Simulation summary

ZnWO4 (#13) | DFT (PBE) | lattice constant a 4.739 Å | b-axis lattice constant 5.819 Å | unit cell dimension c 4.978 Å | crystallographic density D_x 7.579 g/cm³ | average distance from each atom to its closest neighbor 1.893 Å | conventional unit-cell parameter β 90.88 deg; vs experiment: a = 4.68, b = 5.712, c = 4.933 Å (wolframite, powder x-ray diffraction, on the paper's own axes), density 7.87 g/cm³
Ba2YNbO6 (Fm-3m), neutral Y-on-Ba antisite, 30-atom cell, from the pure elements | DFT (PBEsol) (remark: doubtful: it includes the strain energy of another functional's geometry) | formation enthalpy 2.26 eV
ordered Si1.5Ge0.5C(100) slab (#119), 9.8-Å-thick slab | DFT (PBE) | density of states N(E) averaged over approximately E_F ± 0.2 eV 0.120 states/eV per atom
IrAl3(11-20) slab (#194), 4.3-Å-thick slab | DFT (PBE) | surface energy 1.34 J/m2
thenardite (Na2SO4), (001) surface plane, 12.3-Å-thick slab | HSE06@PBE | IP 8.38 eV
cubic AlP(110) slab, 17.4-Å-thick slab | SCAN | E_vac − E_CBM 4.46 eV
YCo2Ni2B (#21) | DFT (PBE) (remark: doubtful) | density of states N(E) averaged over approximately E_F ± 0.4 eV 0.961 states/eV per atom | spin polarisation near the Fermi level -32.09 % | maximum local spin moment 0.484 μ_B
Hf2Cd(001) slab (#139), 13.7-Å-thick slab | DFT (PBE) | electron work function 4.18 eV